[r²SCAN] Sc₂CuPd [Fm-3m], lattice fixed to that of Sc₂PtPd: lowest optical-branch frequency at the BZ center (negative for an imaginary mode) = 72.62 cm^-1, electron-phonon coupling constant λ = 0.447, electronic mean free path at T = 300 K = 5.064 nm
[HISS] HfZrRuZn [I4/mmm] (remark: without LO-TO splitting): maximum zone-center phonon frequency (no LO-TO splitting) = 243 cm^-1
[HSEsol] MgCdZn2S4 [Cm]: aggregate compressional wave velocity VP = 5.243 km/s, polycrystalline transverse sound velocity = 2.593 km/s, Debye temperature (elastic) = 312.8 K
[PET-OMAD-S (machine-learned potential)] BaPtO₃ [Cmcm] (remark: without LO-TO splitting): maximum zone-center phonon frequency (no LO-TO splitting) = 580 cm^-1
[SG4] Mg₃Ir₂RhGa₃ [P-62m]: formation energy per atom = -0.46 eV atom⁻¹
[r²SCAN] Hf₂TiTe₃H₆ [Cm]: volume = 13.4 A^3/atom
[r²SCAN] Pb₃CdTe₃S [Pmmm]: average distance d_avg from Te to the 6 nearest atoms = 3.191 Å
[r²SCAN] KB₃S₅ [P1]: formation energy per atom = -0.77 eV atom⁻¹
[rev-vdW-DF2] ordered La₂Se₁.₅S₁.₅ [Pmc2₁] (remark: doubtful: it includes the strain energy of another functional's geometry): formation energy per atom = -2.23 eV atom⁻¹
[PBEsol] CdMn₄Se₄Te [Cm], lattice fixed to that of CdZn₄Se₄Te: mean density of states in a window of roughly ±0.2 eV centred on EF = 0.486 states/eV per atom, spin polarization near the Fermi level = -45.21 %, max. atomic spin moment ms = 4.200 μ_B
[PET-OMat-S (machine-learned potential)] Au₂ZnSiTe₄ [I-4]: volume = 30.1 A^3/atom
[r²SCAN] mohite (Cu₂SnS₃), at p = 3 GPa: volume = 19.3 A^3/atom; vs experimental value: Cu2SnS3 (Cc) at ambient pressure: volume = 20.11 Å³/atom (diffraction)